First-principles data

When Al2InAs [P6_3/mmc, #194] (under 2 GPa) is calculated with DFT (PBEsol), the volume is 20.6 Å³/atom.

As measured, SiC (F-43m) has a volume of 10.35 Å³/atom (diffraction). We ran DFT (PBEsol) on beta-silicon carbide and found that its volume is 10.4 Å³/atom.

When SnWS4 [P2/m, #10] (under 2 GPa) is calculated with r2SCAN+rVV10, the density of states within about 0.2 eV of the Fermi level is 0.270 states/eV per atom.

We ran MACE-MPA-0+D3(BJ) (machine-learned potential) on Ga2Al2PSb3 [Pm, #6] (+1.5% equibiaxial strain in (001)) and found that its energy relative to the unstrained cell is 4.205 meV/atom and its mean in-plane stress, positive in tension is 1.661 GPa.

We ran TPSS on a sheet of CdInAlSe4 (on the lattice of CdInAlS4) and found that its hole mass (harmonic mean over directions) is 0.460 m_e.

When FeCo2Ni [P4/mmm] is calculated with LAK (remark: doubtful: it includes the strain energy of another functional's geometry), the energy of formation is -0.01 eV/atom.

When Ti3V2N5 [R-3m] (at 15 GPa) is calculated with MS2 (remark: doubtful), the density of states within about 0.2 eV of the Fermi level is 0.434 states/eV per atom.

When RhCoAu2 [C2/m, #12] is calculated with DFT (PBEsol), the energy of formation is 0.27 eV/atom.

When CdZn3Se4 [Amm2, #38] is calculated with MACE-MPA-0 (machine-learned potential), the energy of formation is -0.69 eV/atom.

Measurements on GaP (F-43m) find an electron mass of 0.25 m_e (n-type, cyclotron mass, B along [100], pulsed-field cyclotron resonance). We ran DFT (PBE) on GaP (gallium phosphide) (+1.2% equibiaxial strain in (001)) and found that its mean electron mass is 0.10 m_e.

We ran DFT (PBEsol) on RuCoSi4 [P4/mmm, #123] (under 8 GPa) and found that its density of states within about 0.2 eV of the Fermi level is 0.385 states/eV per atom.

When In2GaAlS6 [Cm, #8] (+2% equibiaxial strain in (010)) is calculated with HSE06@PBE, the calculated band gap is 1.86 eV.

When GeSi2O6 [C222, #21] (+1% uniaxial deformation along [010]) is calculated with DFT (PBEsol), the lattice constant a is 5.137 Å, the lattice constant b is 9.135 Å, the lattice constant c is 5.636 Å, the density is 2.822 g/cm³, the mean distance to the nearest neighbour is 1.631 Å and the shortest distance from Ge to its first shell of neighbours is 1.735 Å.

When HgZnSeTe [P3m1, #156] is calculated with DFT (PBEsol), the volume is 28.3 Å³/atom.

We ran PET-OMAD-S (machine-learned potential) on Ge3SiO8 [P2, #3] (-0.75% equibiaxial strain in (100)) and found that its energy relative to the unstrained cell is 1.574 meV/atom and its mean in-plane stress, positive in tension is -3.768 GPa.

When Pb3S2Se [I4/mmm, #139] (+1.6% equibiaxial strain in (001)) is calculated with HSE06@PBE, the calculated smallest direct gap is 0.856 eV.